Calculated properties

| crystal | symmetry | expt. | functional | V/N [Å3/atom] |
|---|---|---|---|---|
| cubic IrPd3 | Pm-3m, no. 221 | - | PET-OMat-S (machine-learned potential) | 15 |
| orthorhombic In3GaAs3P | Amm2, no. 38 | - | MACE-MPA-0+D3(BJ) (machine-learned potential) | 27 |
| orthorhombic CdHgTe2 | Pmc21, no. 26 | - | r2SCAN | 35 |
| monoclinic CdZn4S4Se | Cm, no. 8 | - | PBEsol | 21 |
| B2 RuAl | Pm-3m | volume 13.39 Å³/atom (diffraction) | PET-OMat-S (machine-learned potential) | 14 |
| 2H-CuScO2 | P63/mmc | volume 12.74 Å³/atom (290 K, diffraction) | rigid-ion Morse (force field) | 13 |
| rhombohedral YGaO3 | R32, no. 155 | - | MACE-MPA-0+D3(BJ) (machine-learned potential) | 12 |
| orthorhombic TlBiCl4 | Cmmm, no. 65 | - | PBEsol | 34 |
| monoclinic Ga3Al2AsSb4 | Cm, no. 8 | - | PET-OMAD-S (machine-learned potential) | 27 |
| GeC3 | P-4m2 | - | GFN1-xTB (tight binding) | 9 |
| In3GaAl4 | Pm | - | r2SCAN | 20 |
| B1 ZrN | - | volume 11.99 Å³/atom (diffraction) | PET-OMat-S (machine-learned potential) | 12 |
| rhombohedral Ga5PAs2Sb2 | R3m, no. 160 | - | SevenNet-0 (machine-learned potential) | 25 |
| trigonal Ag3Au | P-3m1, no. 164 | - | EAM (force field) | 17 |
| trigonal Au2Ag | P-3m1, no. 164 | - | PBEsol | 17 |
| orthorhombic BaAg2SnS4 | I222, no. 23 | volume 24.78 Å³/atom (diffraction) | SevenNet-l3i5 (machine-learned potential) | 26 |
| rocksalt GaN | - | GaN (P63mc): volume 11.52 Å³/atom (diffraction) | PBE | 10 |
| trigonal SrCd2P2 | P-3m1, no. 164 | - | PBE | 24 |
| tetragonal GeAs | I4mm, no. 107 | - | PET-MAD-S 1.6 (machine-learned potential) | 20 |
| hexagonal NbMoN2 | P-6m2, no. 187 | - | PBEsol | 10 |
| rhombohedral YScAl2O6 | R32, no. 155 | - | RPBE | 10 |
| cubic GaB3Sb4 | P-43m, no. 215 | - | WC | 20 |
| monoclinic Hf3S2Se2Te2 | C2, no. 5 | - | r2SCAN+D3(BJ) | 27 |
| rhombohedral Lu6AlGaO12 | R-3, no. 148 | - | LDA | 12 |
| Sb4Se3S3 | P2/m | - | PET-OMat-S+D3(BJ) (machine-learned potential) | 25 |
| Sn3GeO8 | I-42m | - | r2SCAN | 11 |
| B2 ScAg | Pm-3m | volume 19.86 Å³/atom (diffraction) | PBEsol | 19 |
| monoclinic HfSnS2Se2 | Pm, no. 6 | - | PBE+D3(BJ) | 24 |
| cubic CaZnCr4S8 | F-43m, no. 216 | - | PBE | 20 |
| orthorhombic TiGe2O6 | C222, no. 21 | - | rigid-ion Morse (force field) | 18 |
| orthorhombic W3Mo | Cmmm, no. 65 | - | PBE | 16 |
| SnC2Si5 | Amm2 | - | GFN1-xTB (tight binding) | 17 |